Computed values

PET-OMAD-S (machine-learned potential) gives La6NSe3S2 [C2/m] a shear modulus (Hill average) of 26.89 GPa, a Young's modulus (Hill average) of 71.96 GPa, a Poisson's ratio (Hill average) of 0.338, a longitudinal speed of sound in a polycrystal of 4.150 km/s, a transverse speed of sound in a polycrystal of 2.051 km/s and an elastic Debye temperature of 234.9 K.
PET-OMAD-S (machine-learned potential) gives ordered Mg0.5Cd0.5S0.5Se0.5 [P4/mmm] a shear modulus (Hill average) of 37.95 GPa, a Young's modulus (Hill average) of 96.91 GPa, an elastic constant C11 of 123.3 GPa, an elastic constant C12 of 53.84 GPa, an elastic constant C13 of 41.59 GPa and an elastic constant C33 of 131.2 GPa.
PET-OMat-S (machine-learned potential) gives ordered Co3Ga2Sn1.5Ge0.5 [C2] a shear modulus (Hill average) of 47.19 GPa, a Young's modulus (Hill average) of 125.2 GPa, a highest zone-centre vibration of the computed cell of 272.2 cm⁻¹, an energy of mixing from Co3Ga2Ge2 and Co3Ga2Sn2 in the Immm structure of 8.080 meV/atom, a Poisson's ratio (Hill average) of 0.327 and a longitudinal speed of sound in a polycrystal of 4.665 km/s.
MACE-MPA-0 (machine-learned potential) predicts that Ir2CoMn3Si6 [C2/m] has a shear modulus (Hill average) of 72.05 GPa, a Young's modulus (Hill average) of 196.7 GPa, a highest zone-centre vibration of the computed cell of 342.3 cm⁻¹, an energy of mixing from MnCoSi2 and MnIrSi2 in the P4/mmm structure of 2.945 meV/atom, a Poisson's ratio (Hill average) of 0.365 and a longitudinal speed of sound in a polycrystal of 5.993 km/s.
PET-OMat-S (machine-learned potential) predicts that Pt3Ni5Rh6 [Amm2] has a shear modulus (Hill average) of 99.48 GPa, a Young's modulus (Hill average) of 258.8 GPa, a highest zone-centre vibration of the computed cell of 239.2 cm⁻¹, an energy of mixing from Rh3Ni4 and Rh3Pt4 in the I4/mmm structure of -31.29 meV/atom, a Poisson's ratio (Hill average) of 0.301 and a longitudinal speed of sound in a polycrystal of 5.125 km/s.
SevenNet-l3i5 (machine-learned potential) predicts that Mn2SeSO8 [Amm2] has a shear modulus (Hill average) of 27.81 GPa, a Young's modulus (Hill average) of 71.08 GPa, a highest zone-centre vibration of the computed cell of 1097 cm⁻¹, an energy of mixing from MnSO4 and MnSeO4 in the Cmcm structure of 3.628 meV/atom, a Poisson's ratio (Hill average) of 0.278 and a longitudinal speed of sound in a polycrystal of 4.992 km/s.
GGA-PBEsol predicts that yttrium orthoaluminate [Pnma] has a shear modulus (Hill average) of 118.3 GPa, a Young's modulus (Hill average) of 297.1 GPa, a Poisson's ratio (Hill average) of 0.256, a longitudinal speed of sound in a polycrystal of 8.195 km/s, a transverse speed of sound in a polycrystal of 4.692 km/s and an elastic Debye temperature of 717.2 K. In the lab, it shows a longitudinal speed of sound of 8.127 km/s (isotropic value from measured K) and a transverse speed of sound of 4.57 km/s (perovskite structure, polycrystal).
SevenNet-0 (machine-learned potential) gives ordered ZrTe0.5Se0.5 [Pmc21] a shear modulus (Hill average) of 35.86 GPa, a Young's modulus (Hill average) of 94.93 GPa, a highest zone-centre vibration of the computed cell of 196.2 cm⁻¹, a Poisson's ratio (Hill average) of 0.324, a longitudinal speed of sound in a polycrystal of 4.465 km/s and a transverse speed of sound in a polycrystal of 2.280 km/s.
PET-OMat-S (machine-learned potential) predicts that Ga6Pd2Ni2Ca [Amm2] has a shear modulus (Hill average) of 27.79 GPa, a Young's modulus (Hill average) of 76.22 GPa, a highest zone-centre vibration of the computed cell of 214.2 cm⁻¹, an energy of mixing from CaPd4Ga6 and CaNi4Ga6 in the P-6m2 structure of -4.688 meV/atom, a Poisson's ratio (Hill average) of 0.371 and a longitudinal speed of sound in a polycrystal of 4.319 km/s.
PET-MAD-S 1.6 (machine-learned potential) predicts that AgCu2Y3 [P4/mmm] has a shear modulus (Hill average) of 30.78 GPa, a Young's modulus (Hill average) of 80.41 GPa, an elastic constant C11 of 109.1 GPa, an elastic constant C12 of 48.01 GPa, an elastic constant C13 of 49.97 GPa and an elastic constant C33 of 107.9 GPa.
PET-OMat-S (machine-learned potential) gives CdK2GeSe4 [I-42m] a shear modulus (Hill average) of 10.03 GPa, a Young's modulus (Hill average) of 25.82 GPa, an elastic constant C11 of 33.11 GPa, an elastic constant C12 of 13.08 GPa, an elastic constant C13 of 7.47 GPa and an elastic constant C33 of 64.45 GPa.
PET-OMat-S (machine-learned potential) gives ordered Hg0.2Zn0.8S0.2Te0.8 [R3m] a shear modulus (Hill average) of 18.62 GPa, a Young's modulus (Hill average) of 48.80 GPa, an elastic constant C11 of 69.33 GPa, an elastic constant C12 of 29.97 GPa, an elastic constant C13 of 25.55 GPa and an elastic constant C33 of 85.92 GPa.
r2SCAN meta-GGA gives CdNaP [F-43m] a shear modulus (Hill average) of 30.80 GPa, a Young's modulus (Hill average) of 76.94 GPa, an elastic constant C11 of 97.74 GPa, an elastic constant C12 of 27.71 GPa, an elastic constant C44 of 28.28 GPa and a Poisson's ratio (Hill average) of 0.249.
r2SCAN meta-GGA gives Ba4TeSeH4 [Cmmm] a shear modulus (Hill average) of 17.46 GPa, a Young's modulus (Hill average) of 44.73 GPa, an energy of mixing from Ba2TeH2 and Ba2SeH2 in the I4/mmm structure of 11.01 meV/atom, a Poisson's ratio (Hill average) of 0.281, a longitudinal speed of sound in a polycrystal of 3.420 km/s and a transverse speed of sound in a polycrystal of 1.887 km/s.
r2SCAN meta-GGA predicts that Nb3KRb2O9 [P3m1] has a shear modulus (Hill average) of 31.52 GPa, a Young's modulus (Hill average) of 85.96 GPa, an elastic constant C11 of 213.2 GPa, an elastic constant C12 of 71.61 GPa, an elastic constant C13 of 41.51 GPa and an elastic constant C33 of 212.6 GPa.
PET-OMat-S (machine-learned potential) predicts that IrNbRu3Cu3 [P3m1] has a shear modulus (Hill average) of 80.52 GPa, a Young's modulus (Hill average) of 213.4 GPa, a highest zone-centre vibration of the computed cell of 249.4 cm⁻¹, an energy of mixing from Cu3Ru3Ir2 and Cu3Ru3Nb2 in the P-3m1 structure of 8.504 meV/atom, a Poisson's ratio (Hill average) of 0.325 and a longitudinal speed of sound in a polycrystal of 5.170 km/s.